First-principles data

CuNiF4 in Cmmm by WC => density of states within about 0.2 eV of the Fermi energy 0.795 states/eV per atom, spin polarisation in the vicinity of the Fermi level -6.36 %, largest local magnetic moment (spin contribution) 1.620 μB
PdAuSn$_{8}$ in C222, biaxial ε$_{∥}$ = -0.75%, (001) plane by GGA-PBE (remark: doubtful) => density of states within about 0.2 eV of the Fermi energy 0.400 states/eV per atom
Fe$_{2}$SSe in P4/nmm, biaxial ε$_{∥}$ = +3%, (001) plane by PW91 (remark: doubtful) => density of states within about 0.2 eV of the Fermi energy 0.632 states/eV per atom
Co$_{3}$Sn$_{3}$Si in Cm, biaxial ε$_{∥}$ = +1%, (001) plane by r²SCAN => density of states within about 0.2 eV of the Fermi energy 0.551 states/eV per atom, strain-induced change in total energy 1.836 meV per atom, mean in-plane stress σ$_{∥}$ (positive = tensile) 1.697 GPa
MgSnGe$_{2}$Sb$_{4}$ in Cm, under uniaxial strain of +3% in the [010] direction, other dimensions fixed by GGA-PBE => density of states within about 0.2 eV of the Fermi energy 0.404 states/eV per atom, applied uniaxial stress (σ > 0 for tension) 1.946 GPa
NiAs-type MoN in P6$_{3}$/mmc, under uniaxial strain of +1.5% in the [1$\bar{1}$00] direction, other dimensions fixed by GGA-PBEsol => density of states within about 0.2 eV of the Fermi energy 0.473 states/eV per atom, average electron speed at the Fermi level 6.856 10⁵ m/s, strain-induced change in total energy 3.822 meV per atom, applied uniaxial stress (σ > 0 for tension) 8.732 GPa
PdNi in P$\bar{6}$m2, biaxial ε$_{∥}$ = -0.75%, (10$\bar{1}$0) plane by LDA => density of states within about 0.2 eV of the Fermi energy 2.028 states/eV per atom, average electron speed at the Fermi level 1.930 10⁵ m/s, spin polarisation in the vicinity of the Fermi level -80.97 %, largest local magnetic moment (spin contribution) 0.818 μB
TaVRe in Imma by LDA => density of states within about 0.2 eV of the Fermi energy 0.919 states/eV per atom
ZrTe$_{2}$, 2D form, uniaxially strained by +1% along a shortest lattice vector by r²SCAN => density of states within about 0.2 eV of the Fermi energy 0.276 states/eV per atom
TaSi$_{4}$C$_{5}$ in R3m by GFN1-xTB (tight binding) => density of states within about 0.2 eV of the Fermi energy 0.237 states/eV per atom
Hg5SeTe4 in I4/mmm, on the lattice of Pb5SeTe4 by r²SCAN => density of states within about 0.2 eV of the Fermi energy 0.729 states/eV per atom
YNi$_{2}$B$_{2}$C in I4/mmm by RPBE (remark: doubtful) => density of states within about 0.2 eV of the Fermi energy 0.522 states/eV per atom
MnTe in Fm$\bar{3}$m by GGA-PBE (remark: not the ground state) => density of states within about 0.2 eV of the Fermi energy 0.723 states/eV per atom, average electron speed at the Fermi level 5.215 10⁵ m/s, spin polarisation in the vicinity of the Fermi level -36.13 %, largest local magnetic moment (spin contribution) 4.096 μB [experiment: MnTe (P63/mmc): ordered moment 4.35 μB (single crystal, for Mn, single-crystal neutron diffraction at 90 K)]
TaNbMo$_{3}$ in Cm, -1% strain applied along the [010] axis by GGA-PBEsol => density of states within about 0.2 eV of the Fermi energy 0.526 states/eV per atom, strain-induced change in total energy 1.848 meV per atom, applied uniaxial stress (σ > 0 for tension) -3.487 GPa
Se in Pbam, pressure: 1 GPa by r²SCAN => density of states within about 0.2 eV of the Fermi energy 0.449 states/eV per atom, average electron speed at the Fermi level 9.355 10⁵ m/s
IrRhPt$_{6}$ in P$\bar{6}$m2, -3.6% (0001) biaxial strain, out-of-plane dimension fixed by GGA-PBE => density of states within about 0.2 eV of the Fermi energy 1.548 states/eV per atom
Sn$_{2}$Si$_{3}$C$_{5}$ in R3m, at the lattice parameters of Ge$_{2}$Si$_{3}$C$_{5}$ by GGA-PBEsol => density of states within about 0.2 eV of the Fermi energy 0.116 states/eV per atom
ScAu$_{2}$ in I4/mmm by GGA-PBEsol => density of states within about 0.2 eV of the Fermi energy 0.341 states/eV per atom, average electron speed at the Fermi level 5.839 10⁵ m/s
hexagonal VSi$_{2}$, biaxial ε$_{∥}$ = +1%, (0001) plane by GGA-PBEsol => density of states within about 0.2 eV of the Fermi energy 0.575 states/eV per atom, strain-induced change in total energy 3.144 meV per atom, mean in-plane stress σ$_{∥}$ (positive = tensile) 4.122 GPa
Y$_{3}$PbC in Pm$\bar{3}$m, at the lattice parameters of La$_{3}$PbC by GGA-PBE => density of states within about 0.2 eV of the Fermi energy 0.596 states/eV per atom, isotropic shear modulus μ (Hill approximation) 33.01 GPa, Young's modulus (Voigt–Reuss–Hill average) 72.66 GPa, C$_{11}$ 71.83 GPa, C$_{12}$ 9.56 GPa, C$_{44}$ 34.32 GPa
RuNbO$_{4}$ in I$\bar{4}$m2 by GGA-PBE => density of states within about 0.2 eV of the Fermi energy 0.548 states/eV per atom
B31 NiSi, biaxial ε$_{∥}$ = +2%, (001) plane by GGA-PBE => density of states within about 0.2 eV of the Fermi energy 0.262 states/eV per atom, strain-induced change in total energy 9.058 meV per atom, mean in-plane stress σ$_{∥}$ (positive = tensile) 5.625 GPa
TiPt2PdSi4 in Pm, -4.5% biaxial strain in the (001) plane, other dimensions held by LDA => density of states within about 0.2 eV of the Fermi energy 0.546 states/eV per atom, strain-induced change in total energy 83.80 meV per atom, mean in-plane stress σ$_{∥}$ (positive = tensile) -22.58 GPa
LiCu$_{3}$ in I4/mmm, -1.5% (110) biaxial strain, out-of-plane dimension fixed by GGA-PBEsol => density of states within about 0.2 eV of the Fermi energy 0.305 states/eV per atom, average electron speed at the Fermi level 8.875 10⁵ m/s
CoSi in P63/mmc by LDA => density of states within about 0.2 eV of the Fermi energy 0.487 states/eV per atom, average electron speed at the Fermi level 5.485 10⁵ m/s
NbTiN2 in P4/mmm, -2% biaxial strain in the (100) plane by rev-vdW-DF2 => density of states within about 0.2 eV of the Fermi energy 0.449 states/eV per atom, average electron speed at the Fermi level 7.826 10⁵ m/s, strain-induced change in total energy 15.37 meV per atom, mean in-plane stress σ$_{∥}$ (positive = tensile) -11.98 GPa
MnFeSe$_{2}$ in P$\bar{4}$m2 by rev-vdW-DF2 => density of states within about 0.2 eV of the Fermi energy 0.859 states/eV per atom, average electron speed at the Fermi level 2.407 10⁵ m/s, spin polarisation in the vicinity of the Fermi level 7.02 %, largest local magnetic moment (spin contribution) 1.683 μB
V$_{2}$CN in R$\bar{3}$m by GGA-PBEsol => density of states within about 0.2 eV of the Fermi energy 0.563 states/eV per atom, average electron speed at the Fermi level 3.794 10⁵ m/s
Cd2BiCl in R-3m by PBEsol+D3 => density of states within about 0.2 eV of the Fermi energy 0.332 states/eV per atom, average electron speed at the Fermi level 6.833 10⁵ m/s
Mn$_{2}$PAs in Pmn2$_{1}$, biaxial ε$_{∥}$ = -3%, (001) plane by GGA-PBE (remark: doubtful: the average over energy may be far from the value at the Fermi level itself, and can even change the other way) => density of states within about 0.2 eV of the Fermi energy 0.501 states/eV per atom
V$_{3}$SnS$_{8}$, 2D form by GGA-PBEsol (remark: doubtful) => density of states within about 0.2 eV of the Fermi energy 0.552 states/eV per atom
TiNbCo$_{6}$ in P4/mmm, under uniaxial strain of +2% in the [001] direction, other dimensions fixed by GGA-PBEsol => density of states within about 0.2 eV of the Fermi energy 1.150 states/eV per atom, applied uniaxial stress (σ > 0 for tension) 6.794 GPa